Mg2CdZn3O6 in P31m by PET-OMat-S (machine-learned potential) -> mean atomic volume 13.0 Å³ per atom
Ba2S3 in I41md by PET-OMat-S+D3(BJ) (machine-learned potential) -> mean atomic volume 28.6 Å³ per atom
Ge2N2O in Cmc21 by PBE -> mean atomic volume 14.4 Å³ per atom; vs experiment: volume = 13.68 Å³/atom (diffraction)
TaTiGeSi3 in C2 by PET-OMat-S (machine-learned potential) -> mean atomic volume 14.9 Å³ per atom